Simulation summary

## PdAgNiIn in P3m1
optB86b-vdW results
volume: 16.2 Å³/atom

## MgSiO₃ in Cm
MACE-MPA-0 (machine-learned potential) results
volume: 10.9 Å³/atom
observed: MgSiO3 (Pbca): volume = 10.39 Å³/atom (diffraction)

## L12 Au₃Cu
PET-OMAD-S (machine-learned potential) results
volume: 15.6 Å³/atom
observed: volume = 17.07 Å³/atom (diffraction)

## SrTiO₃ in Amm2
DFT (PBEsol) results
volume: 11.8 Å³/atom
observed: SrTiO3 (Pm-3m): volume = 11.91 Å³/atom (diffraction)

## CaMgF4 in Cmmm
DFT (PBE) results
volume: 13.8 Å³/atom

## ordered Sn₀.₅Si₀.₅O₂ in P6̄m2
SevenNet-0+D3(BJ) (machine-learned potential) results
volume: 22.7 Å³/atom

## CsLi₆BiO₆ in R3̄m
DFT (PBE) results
volume: 11.6 Å³/atom

## Hf2Ti2C3N in R3m, -1.6% uniaxial strain along [1-100]
DFT (PBE) results
volume: 11.1 Å³/atom

## PbSi3C2Ge2 in Cm
DFT (PBE) results
volume: 18.9 Å³/atom

## Ta₃Ga in Pm3̄n
BLYP results
volume: 18.1 Å³/atom

## SnWO₅ in Pm, -1.6% biaxial strain in the (001) plane
r2SCAN meta-GGA results
volume: 13.2 Å³/atom

## ordered Mg₀.₅Zn₀.₅S in P4̄m2
DFT (PBE) results
volume: 21.6 Å³/atom